DFT results

formula; symmetry; system; experimental value; method; remark; result
beryllium telluride; F-43m, #216; -; BeTe (F-43m): highest zone-centre phonon 461 cm⁻¹ (film, Raman scattering); DFT (r2SCAN); without LO-TO splitting; ω_max(Γ) 456 1/cm
CsCl-type nickel monoaluminide; -; +6.75% [001]/[110] shear strain; -; MVS; -; "DOS near EF (about ±0.2 eV) 0.405 states/eV per atom; average Fermi velocity 7.172 10⁵ m/s"
Bi2Se2Te; Immm, #71; -; Bi2Se2Te (alloy, rhombohedral tetradymite, mixed Se/Te outer layers, R-3m): highest zone-centre phonon 165 cm⁻¹ (Raman spectroscopy); DFT-PBEsol; without LO-TO splitting; ω_max(Γ) 143 1/cm
Al2Si2Zr; P-3m1, #164; -; -; DFT (r2SCAN); -; V/N 18 Å^3/atom
O4SbY; I41/a, #88; -; -; r²SCAN+D3(BJ); -; calculated minimum direct band gap 3.372 eV
HfPdCuSn; F-43m; -; -; DFT (LDA); -; formation enthalpy -0.5 eV per atom
S5SeSn3; R3, #146; -; -; r²SCAN+D3(BJ); -; V/N 24 Å^3/atom
Ga3Mg2Ru; R-3m, #166; -; -; HISS; -; calculated electronic band gap 0.0 eV